Calculated properties

In the lab, LiGaS2 (Pna21) shows a volume of 20.01 Å³/atom (diffraction).
Task: estimate the GGA-PBEsol result for lithium thiogallate (LiGaS2) [P2_1].
Answer: volume 20 Å³ per atom

Q: What does DFT-LDA give for CsRb3Au4 [Im-3m]?
A: The volume is 31 Å³ per atom.

Q: What does GGA-PBEsol give for Ga2AlN3 [Immm] (+1% uniaxial strain along [001])?
A: The volume is 9 Å³ per atom.

Task: estimate the GGA-PBEsol result for Zn5Se4Te [I-4m2].
Answer: volume 23 Å³ per atom

Q: What does r²SCAN give for Na3NbS4 [I-43m]?
A: The volume is 23 Å³ per atom.

Q: What does GGA-PBEsol give for Fe6CoPdNi2 [P4mm] (under uniaxial strain of +3% in the [100] direction)?
A: The volume is 12 Å³ per atom.

Q: What does PET-OMat-S (machine-learned potential) give for ZnSnSeTe [R3m]?
A: The volume is 32 Å³ per atom.

Q: What does r²SCAN give for Y2TaNbO8 [C2] (under uniaxial strain of -3% in the [010] direction)?
A: The volume is 12 Å³ per atom.